First-principles data

PBE run on Ba2RuSnO6 (P4/mmm), uniaxially strained by -2% along [100] finished: length of lattice vector c = 4.109 Å, crystallographic density D_x = 7.101 g/cm3, mean NN distance = 2.199 Å, minimum distance from O to its nearest neighbors = 2.021 Å, longest center-to-vertex distance in the O coordination polyhedron = 2.078 Å, mean lateral strain ε_lat = 0.477 %
PBE run on AgInO2 (silver indium oxide) (P4/mmm) (remark: doubtful) finished: length of lattice vector c = 4.924 Å
PBE+D3(BJ) run on ordered AlTe0.5Se0.5 (R3m) (remark: doubtful) finished: length of lattice vector c = 24.96 Å
PBEsol run on ordered Sn0.75Ge0.25Te (R3m), (10-10) in-plane biaxial strain of -2.4% finished: length of lattice vector c = 10.57 Å, crystallographic density D_x = 6.682 g/cm3, mean NN distance = 2.955 Å, minimum distance from Te to its nearest neighbors = 2.871 Å, longest center-to-vertex distance in the Te coordination polyhedron = 3.324 Å, out-of-plane strain normal to (10-10) = 2.174 %
PBEsol run on ordered Ge0.75Si0.25 (P-4m2), (100) in-plane biaxial strain of -3% finished: length of lattice vector c = 5.441 Å, crystallographic density D_x = 4.806 g/cm3, mean NN distance = 2.384 Å, minimum distance from Si to its nearest neighbors = 2.366 Å, longest center-to-vertex distance in the Si coordination polyhedron = 2.398 Å, out-of-plane strain normal to (100) = 1.829 %
PBEsol run on Ba2NbSnO6 (P4/mmm), (001) in-plane biaxial strain of -1.5% (remark: doubtful) finished: length of lattice vector c = 8.364 Å, longest center-to-vertex distance in the O coordination polyhedron = 2.170 Å, out-of-plane strain normal to (001) = 0.536 %
PBEsol run on Ta2O5 (ditantalum pentoxide) (Pmmn) (remark: doubtful) finished: length of lattice vector c = 3.867 Å
PBE+D3(BJ) run on tetradymite-type Sb2SeTe2 (R-3m), +1.5% uniaxial strain along [11-20] finished: length of lattice vector c = 29.12 Å, crystallographic density D_x = 6.433 g/cm3, mean NN distance = 2.986 Å, minimum distance from Te to its nearest neighbors = 2.985 Å, longest center-to-vertex distance in the Te coordination polyhedron = 2.993 Å, mean lateral strain ε_lat = -0.499 % [measured: unstrained Sb2SeTe2 (rhombohedral tetradymite, R-3m): a = 4.178, c = 29.896 Å (300 K, hexagonal setting, powder XRD)]
PBEsol run on Cu2InAlO4 (P-3m1), +1% biaxial strain in the (10-10) plane finished: length of lattice vector c = 11.63 Å, crystallographic density D_x = 5.830 g/cm3, mean NN distance = 1.899 Å, minimum distance from Al to its nearest neighbors = 1.972 Å, longest center-to-vertex distance in the Al coordination polyhedron = 2.006 Å, out-of-plane strain normal to (10-10) = -0.959 %
PBE run on ilmenite sodium metaniobate, uniaxially strained by -2% along [11-20] finished: length of lattice vector c = 15.93 Å, crystallographic density D_x = 4.126 g/cm3, mean NN distance = 1.990 Å, minimum distance from O to its nearest neighbors = 1.890 Å, longest center-to-vertex distance in the O coordination polyhedron = 1.902 Å, mean lateral strain ε_lat = 0.655 % [measured: unstrained NaNbO3 (R-3): a = 5.343, c = 15.649 Å (time-of-flight powder neutron diffraction); unstrained NaNbO3 (lueshite, Pbcm): density 4.44 g/cm³]
r²SCAN run on Ti2InN (P63/mmc), -0.75% uniaxial strain along [11-20] finished: length of lattice vector c = 14.07 Å, crystallographic density D_x = 6.522 g/cm3, mean NN distance = 2.314 Å, minimum distance from Ti to its nearest neighbors = 2.094 Å, longest center-to-vertex distance in the Ti coordination polyhedron = 2.102 Å, mean lateral strain ε_lat = 0.175 % [measured: unstrained Ti2InN (P63/mmc): a = 3.074, c = 13.975 Å (powder XRD); unstrained Ti2InN (hexagonal, P63/mmc): density 6.54 g/cm³ (X-ray density)]
PBE+D3(BJ) run on WMo2ReS8 (P-6m2), +3% uniaxial strain along [11-20] finished: length of lattice vector c = 23.86 Å, crystallographic density D_x = 6.480 g/cm3, mean NN distance = 2.391 Å, minimum distance from Re to its nearest neighbors = 2.381 Å, longest center-to-vertex distance in the Re coordination polyhedron = 2.392 Å, mean lateral strain ε_lat = -0.549 %
PBE run on Fe2Co3Ag3 (P4mm), uniaxially strained by +2.4% along [100] finished: length of lattice vector c = 7.150 Å, crystallographic density D_x = 9.090 g/cm3, mean NN distance = 2.528 Å, minimum distance from Co to its nearest neighbors = 2.389 Å, longest center-to-vertex distance in the Co coordination polyhedron = 2.797 Å, mean lateral strain ε_lat = -0.918 %
LDA run on Ga2SbAs (P-4m2), +1.5% biaxial strain in the (100) plane finished: length of lattice vector c = 17.72 Å, crystallographic density D_x = 5.488 g/cm3, mean NN distance = 2.532 Å, minimum distance from As to its nearest neighbors = 2.479 Å, longest center-to-vertex distance in the As coordination polyhedron = 2.502 Å, out-of-plane strain normal to (100) = -0.828 %
PBEsol run on TiMoN2 (P-6), uniaxially strained by -1% along [1-100] finished: length of lattice vector c = 5.537 Å, crystallographic density D_x = 7.016 g/cm3, mean NN distance = 2.002 Å, minimum distance from Mo to its nearest neighbors = 1.960 Å, longest center-to-vertex distance in the Mo coordination polyhedron = 2.095 Å, mean lateral strain ε_lat = 0.264 %
PBEsol run on ordered Si0.5Ge0.5 (P6_3/mmc), uniaxially strained by -2.4% along [11-20] finished: length of lattice vector c = 12.88 Å, crystallographic density D_x = 3.964 g/cm3, mean NN distance = 2.362 Å, minimum distance from Ge to its nearest neighbors = 2.383 Å, longest center-to-vertex distance in the Ge coordination polyhedron = 2.470 Å, mean lateral strain ε_lat = 0.488 %
PBEsol run on Ti3Co3Ge2Si (P-6), (10-10) in-plane biaxial strain of -0.75% finished: length of lattice vector c = 3.701 Å, crystallographic density D_x = 7.017 g/cm3, mean NN distance = 2.393 Å, minimum distance from Si to its nearest neighbors = 2.286 Å, longest center-to-vertex distance in the Si coordination polyhedron = 2.557 Å, out-of-plane strain normal to (10-10) = 0.673 %
PBEsol run on ordered Al0.5Ga1.5O3 (R3), (10-10) in-plane biaxial strain of -0.8% finished: length of lattice vector c = 13.24 Å, crystallographic density D_x = 5.906 g/cm3, mean NN distance = 1.898 Å, minimum distance from O to its nearest neighbors = 1.868 Å, longest center-to-vertex distance in the O coordination polyhedron = 2.108 Å, out-of-plane strain normal to (10-10) = 0.633 %
PBEsol run on In2AuCl3 (P-3m1), at a pressure of 1.5 GPa (remark: doubtful) finished: length of lattice vector c = 9.973 Å
PBE run on ordered Ge0.4Si0.6 (R-3m), (11-20) in-plane biaxial strain of +1.5% finished: length of lattice vector c = 49.01 Å, crystallographic density D_x = 3.436 g/cm3, mean NN distance = 2.421 Å, minimum distance from Si to its nearest neighbors = 2.397 Å, longest center-to-vertex distance in the Si coordination polyhedron = 2.453 Å, out-of-plane strain normal to (11-20) = -0.610 %
PBEsol run on Zr4CN3 (R-3m), (10-10) in-plane biaxial strain of +1.5% finished: length of lattice vector c = 32.20 Å, crystallographic density D_x = 7.083 g/cm3, mean NN distance = 2.285 Å, minimum distance from C to its nearest neighbors = 2.291 Å, longest center-to-vertex distance in the C coordination polyhedron = 2.309 Å, out-of-plane strain normal to (10-10) = -0.962 %
PBEsol run on HfCoNiSi2 (I-4m2), (100) in-plane biaxial strain of +1.5% finished: length of lattice vector c = 9.774 Å, crystallographic density D_x = 8.805 g/cm3, mean NN distance = 2.363 Å, minimum distance from Co to its nearest neighbors = 2.241 Å, longest center-to-vertex distance in the Co coordination polyhedron = 2.253 Å, out-of-plane strain normal to (100) = -1.499 %
PBEsol run on alpha-trisilicon tetranitride, (10-10) in-plane biaxial strain of -1% finished: length of lattice vector c = 5.577 Å, crystallographic density D_x = 3.205 g/cm3, mean NN distance = 1.724 Å, minimum distance from Si to its nearest neighbors = 1.715 Å, longest center-to-vertex distance in the Si coordination polyhedron = 1.746 Å, out-of-plane strain normal to (10-10) = 0.675 % [measured: unstrained Si3N4 (α, P31c): a = 7.759, c = 5.613 Å, density 3.19 g/cm³]
PBEsol run on Ga3P2As (P-4m2), uniaxially strained by +1.5% along [100] finished: length of lattice vector c = 16.41 Å, crystallographic density D_x = 4.544 g/cm3, mean NN distance = 2.383 Å, minimum distance from Ga to its nearest neighbors = 2.366 Å, longest center-to-vertex distance in the Ga coordination polyhedron = 2.438 Å, mean lateral strain ε_lat = -0.344 %